Calculated properties

HfNbAu in P4/nmm
functional: TM
DOS near E_F (about ±0.4 eV): 0.782 states/eV per atom

tetragonal Cu4Ti3 in I4/mmm
functional: HSE06
DOS near E_F (about ±0.4 eV): 0.314 states/eV per atom
spin polarization around the Fermi energy: -5.75 %
largest local magnetic moment (spin contribution): 0.530 Bohr magnetons
observed: ordered moment = 0.17 μB (single crystal, for Ti, 5 K, single-crystal neutron diffraction)